Calculated properties

Q: What does r2SCAN give for Mn4Fe2Ga3 in No. 139?
A: The largest atomic moment is 3.72 μB, the magnetisation is 0.00 T, the size of the spin polarisation at Fermi level is 0.00 % and the lead of parallel spins over the best other order is -34 meV per magnetic atom.

Task: estimate the r2SCAN result for CdBe2Se3 in No. 43.
Answer: density 4.96 g/cm³, energy above competing phases 51 meV/atom and cohesive energy 3.54 eV/atom

Task: estimate the r²SCAN+rVV10 result for Li8BiSb2 in No. 71.
Answer: elongation of the equilibrium shape 1, flatness of the equilibrium shape 1.062, share of the equilibrium shape on its main form of face 34 %, mean surface energy of the equilibrium shape 0.57 J/m², formation energy of a 5 nm particle -0.563 eV per atom and sphericity of the equilibrium shape 0.92

Q: What does r2SCAN give for VSiO3 in No. 15?
A: The elongation of the equilibrium shape is 1.34, the flatness of the equilibrium shape is 1.06, the share of the equilibrium shape on its main form of face is 33 %, the mean surface energy of the equilibrium shape is 1.36 J/m² and the formation energy of a 5 nm particle is -2.587 eV per atom.

Q: What does r²SCAN+rVV10 give for the (10-1) surface of brannerite-type CdV2O6 in C2/m?
A: The ionization energy is 7.40 eV.

Q: What does HSE06 give for YInO3 in Ibca?
A: The calculated band gap is 3.65 eV.
In the lab, YInO3 (P63cm) shows a band gap of 3.8 eV (powder, diffuse reflectance edge).

Task: estimate the HSE06+D3 result for cesium lead tribromide in No. 62.
Answer: formation energy -1.44 eV/atom

Task: estimate the HSE06 result for Ga16MoSi15O48 in No. 149.
Answer: calculated band gap 2.15 eV

Task: estimate the r2SCAN result for the (10-10) surface of MnCo5Ge3 in P63/mcm (remark: on the first side of (10−10), C next to Co, O to Co and Ge).
Answer: energy of CO2's fragments side by side in r2SCAN -0.53 eV

Q: What does r²SCAN+rVV10 give for copper diphosphide in No. 14?
A: The volume is 15.8 Å³/atom.
Experimentally, it has a volume of 16.14 Å³/atom (diffraction).

Q: What does r2SCAN give for the Hf2Rh5Ga (0 3 1) surface in No. 55?
A: The surface energy is 2.39 J/m2.

Task: estimate the r2SCAN result for Li2TeS3 in No. 14.
Answer: volume 20.6 Å³/atom

Task: estimate the r2SCAN result for the neutral point defect V_As in Cu3AsTe4 in No. 121.
Answer: change of the net moment by a vacancy 0.00 μB

Task: estimate the HSE06 result for SrIn2As2 in No. 194.
Answer: calculated least direct gap 0.20 eV, calculated band gap with spin-orbit coupling 0.18 eV, density 5.45 g/cm³ and energy above competing phases -51 meV/atom

Q: What does r2SCAN give for LaAgF4 in No. 174?
A: The formation energy is -3.38 eV/atom.

Task: estimate the r2SCAN result for the neutral point defect V_S in Ag2MgSiSe3S in No. 8 (S-rich growth conditions).
Answer: formation energy 2.52 eV

Q: What does HSE06+D3 give for Ca5Al2Sb6 in No. 55?
A: The calculated band gap is 0.60 eV.
In the lab, it shows an optical gap of 0.65 eV (Ca5Ga2As6 type, optical absorption).

Task: estimate the r2SCAN result for the (114) surface of Ni12Pt3Al in P4/mmm.
Answer: work function 4.93 eV

Task: estimate the r2SCAN result for rosiaite (lead metaantimonate).
Answer: density 6.85 g/cm³, energy above competing phases -82 meV/atom and cohesive energy 4.32 eV/atom

Q: What does r²SCANh give for YBi3Si6O18 in No. 143?
A: The formation energy is -2.67 eV/atom.

Task: estimate the derived from HSE06, and from the study of self-trapping (r²SCAN, with the carrier's self-interaction removed), with any spin-orbit correction result for CsPbPS4 in No. 62.
Answer: calculated band gap, with any spin-orbit shift, less the depth of the self-trapped hole's level 1.58 eV

Task: estimate the r²SCAN+rVV10 result for the (001) surface of Sn4(CO3)Cl6·H2O in P21/m.
Answer: semilocal ionisation energy 6.46 eV and semilocal electron affinity 3.25 eV

Q: What does r²SCAN+rVV10 give for BiAs2S4 in No. 1?
A: The volume is 24.6 Å³/atom.

Q: What does the study of a defect (r²SCAN, against HSE06's band edges) give for the point defect Mg_i in BeZnGe2As4 in No. 121?
A: The defect's formation energy in mid-gap, under the growth that favours it is 1.70 eV and the interstitial's formation energy in mid-gap, from its element is 0.63 eV.

Q: What does HSE06 give for zinc tantalate in No. 44?
A: The formation energy is -2.60 eV/atom.

Q: What does revTPSS give for MgRh3 in Imm2?
A: The density is 9.88 g/cm³ and the states at Fermi level is 0.61 per eV per atom.

Q: What does r²SCAN+rVV10, against HSE06's band edges give for interstitial N in 3R-MoSe2 in R3m?
A: The defect's donor level, below the conduction-band bottom is 1.19 eV, the defect's acceptor level, above the valence-band top is 0.21 eV and the defect's deepest level, from the nearer band edge is 0.21 eV.

Q: What does HSE06 give for CuAlP2S6 in No. 4?
A: The calculated least direct gap is 3.45 eV.

Q: What does r2SCAN give for HfMn2Al5 in No. 139?
A: The density is 5.79 g/cm³, the energy above competing phases is -7 meV/atom, the cohesive energy is 4.24 eV/atom and the states at Fermi level is 0.33 per eV per atom.

Q: What does the study of a defect (r²SCAN, against HSE06's band edges) give for the point defect O_i in AgPS in No. 62?
A: The defect's formation energy in mid-gap, under the growth that favours it is 0.68 eV and the interstitial's formation energy in mid-gap, from its element is -2.25 eV.

Q: What does r2SCAN give for the Ta4Ga2C (0 4 1) surface in No. 55?
A: The surface energy is 2.59 J/m2.

Task: estimate the HSE06 result for Li2SnTeO6 in No. 34.
Answer: calculated least direct gap 4.25 eV
Experimentally, it has a band gap of 4.0 eV.